First-principles data

At the DFT (LDA) level, trigonal HfPtSSe3 (P3m1, #156) shows a calculated electronic band gap of 0.2 eV.
At the DFT-PBEsol level, monoclinic LiNbO3 (P2_1/c, #14) (+1% uniaxial strain along [010]) (remark: doubtful) shows a hole conductivity effective mass (directional harmonic mean) of 2.901 mₑ.
According to r2SCAN+SOC, B2 RuTa has an average volume per atom of 16 Å³ per atom. In the lab, it shows a volume of 16.19 Å³/atom (diffraction).
At the DFT (LDA) level, hexagonal GaPd2 (P-62m, #189) shows a density of states within about 0.2 eV of the Fermi energy of 0.424 states/eV per atom.
According to DFT-PBEsol, W2ZrN3 (Immm) has an average volume per atom of 11 Å³ per atom.
According to DFT-PBEsol, rhombohedral AgCl2Li (R-3m, #166) (+0.8% uniaxial strain along [1-100]) has a lowest zone-centre optic mode frequency (negative when imaginary) of 80.26 cm⁻¹.
At the HSE06+D3(BJ) level, a sheet of ZnIn2O4 shows a calculated electronic band gap of 0.0 eV.
At the PET-OMat-S (machine-learned potential) level, monoclinic Ag6AuIn4Pd (Cm, #8) (remark: without LO-TO splitting) shows a top zone-centre optical mode of 149 cm⁻¹.
According to DFT-r2SCAN, IrPtGe2 (Pmn21) (at 3 GPa) has a d_max from Ir to its first coordination shell of 3.084 Å and a (V − V_0)/V_0 of -1.590 %.
According to DFT-r2SCAN, tetragonal GaMg6NZn2 (P4/mmm, #123) (remark: without LO-TO splitting) has a top zone-centre optical mode of 658 cm⁻¹.
According to PBE0@PBE, monoclinic GeRu2Si (P2_1, #4) (at 4.5 GPa) (remark: doubtful: the step to a band edge, which was taken from another method's bands, may not hold here) has a calculated electronic band gap of 0.8 eV. Measurements on RuSi0.5Ge0.5 (alloy, P213) at ambient pressure find a band gap of 0.2 eV (electrical transport).
According to HSE06@PBE, monoclinic Al6GaInN8 (Pm, #6) (-1.2% uniaxial strain along [010]) has a calculated electronic band gap of 3.7 eV.
At the LAK level, rhombohedral C3Si (R3m, #160) shows a calculated electronic band gap of 2.2 eV.
At the DFT-PBE level, rhombohedral Mn2Pt2SbSn (R3m, #160) shows an average volume per atom of 20 Å³ per atom.
According to PET-OMat-S (machine-learned potential), rhombohedral Cd5STe4 (R3m, #160) (+1.6% uniaxial strain along [11-20]) has an E_strained − E_unstrained of 0.978 meV atom⁻¹ and a longitudinal stress in uniaxial tension (+) or compression (−) of 0.581 GPa.
At the r2SCAN+rVV10 level, KLaTe2 (R-3m) (-3% uniaxial strain along [1-100]) shows an E_strained − E_unstrained of 4.570 meV atom⁻¹ and a longitudinal stress in uniaxial tension (+) or compression (−) of -1.222 GPa.
According to DFT-r2SCAN, LaTaO4 (Cmc21) has a unit-cell edge length a of 3.956 Å, a lattice parameter b of 14.73 Å, a c-axis lattice parameter of 5.646 Å, a crystallographic density D_x of 7.749 g cm⁻³, an average nearest-neighbor distance of 2.024 Å and a smallest first-neighbour distance of lanthanum of 2.382 Å. Measurements on LaTaO4 (Cmc21) find a = 3.948, b = 14.688, c = 5.679 Å (diffraction, on the paper's own axes).
According to DFT-PBE, tetragonal Ag2MoO6Ti (P4/mmm, #123) (remark: doubtful) has a density of states within about 0.2 eV of the Fermi energy of 0.148 states/eV per atom.
At the GFN1-xTB (tight binding) level, rhombohedral CGe2Si2 (R3m, #160) (-3% biaxial strain in the (0001) plane, other dimensions held) shows a density of states within about 0.2 eV of the Fermi energy of 0.198 states/eV per atom, an E_strained − E_unstrained of 22.81 meV atom⁻¹ and a mean in-plane stress σ_∥ (positive = tensile) of -6.906 GPa.
According to DFT-PBEsol, monoclinic Cd3Ni4Si3 (Pm, #6) (+2.4% biaxial strain in the (100) plane) has a unit-cell edge length a of 5.346 Å, a lattice parameter b of 3.979 Å, a c-axis lattice parameter of 6.981 Å, a crystallographic density D_x of 7.339 g cm⁻³, an average nearest-neighbor distance of 2.410 Å and a smallest first-neighbour distance of cadmium of 2.580 Å.
According to DFT-PBE, wurtzite AlN (P63mc) has a calculated electronic band gap of 4.1 eV. When it is measured, the band gap is 6.28 eV.
According to DFT-PBEsol, Ta2WMoC4 (Amm2) has a lowest zone-centre optic mode frequency (negative when imaginary) of 131.8 cm⁻¹.
According to RPBE, trigonal N2SiZn (P3m1, #156) has a hole conductivity effective mass (directional harmonic mean) of 0.640 mₑ.
According to DFT-r2SCAN, cubic BrNa (Pm-3m, #221) has an electron band mass of 0.31 mₑ.